PET-OMAD-S (machine-learned potential) predicts that ordered Hf1.5Zr0.5CN in #160 has a volume of 11.9 Å³/atom. DFT (PBEsol) gives NaBeP in P-6m2 a volume of 17.2 Å³/atom. DFT (PBEsol) gives V5Ru2Fe in #139 a volume of 12.5 Å³/atom. MACE-MPA-0 (machine-learned potential) predicts that Zr2CoPt in #26 has a volume of 18.0 Å³/atom. DFT (PBEsol) predicts that BaIrPtO6 in #149 has a volume of 15.1 Å³/atom. r2SCAN meta-GGA predicts that ordered CaCd0.75Hg0.25Ge in #121 has a volume of 23.8 Å³/atom. r2SCAN meta-GGA gives KLaZrSnO6 in #82 a volume of 13.6 Å³/atom. DFT (PBEsol) predicts that Sc3GaO in #194 has a volume of 16.1 Å³/atom. PET-OMAD-S (machine-learned potential) gives LaPt2PdSi2 in P-3m1 a volume of 17.7 Å³/atom. DFT (PBEsol) gives Zr2CSi in #31 a volume of 15.0 Å³/atom. PET-OMat-S (machine-learned potential) gives Sc5Co4Ga in #123 a volume of 16.0 Å³/atom. Measurements on HfGeTe (P4/nmm) find a volume of 21.22 Å³/atom (diffraction). SevenNet-l3i5 (machine-learned potential) predicts that HfGeTe in #129 has a volume of 21.6 Å³/atom. MACE-MPA-0+D3(BJ) (machine-learned potential) predicts that ordered SnS0.4Se1.6 in #12 has a volume of 25.0 Å³/atom. HSE06 hybrid DFT predicts that CdAl4As4Se in #160 has a volume of 23.9 Å³/atom. DFT (PBEsol) predicts that Co10InRh3Ni2 in #6 has a volume of 11.8 Å³/atom. r2SCAN meta-GGA gives Mg4CuZn in I422 a volume of 18.5 Å³/atom. r2SCAN meta-GGA gives ordered Hg0.8Zn0.2Se0.8Te0.2 in #44 a volume of 29.4 Å³/atom. r2SCAN meta-GGA gives Ba2CaAl2P4 in C2/m a volume of 25.1 Å³/atom. r2SCAN meta-GGA gives HfPt2Au in #123 a volume of 17.1 Å³/atom. DFT (PBEsol) predicts that Mn4OsGe in #65 (remark: doubtful: it relaxed to a cell whose proportions differ from the given one's by over 8%) has a volume of 11.9 Å³/atom. vdW-DF-cx gives InRhBr6 in C2 a volume of 29.0 Å³/atom. HSE06 hybrid DFT predicts that Tl2SeI4 in #139 has a volume of 43.6 Å³/atom. DFT (PBEsol) predicts that Ag2Al in #11 has a volume of 16.2 Å³/atom. Experimentally, Li2S (Fm-3m) has a volume of 15.62 Å³/atom (diffraction). SevenNet-l3i5 (machine-learned potential) gives antifluorite dilithium sulfide in #225 a volume of 15.6 Å³/atom.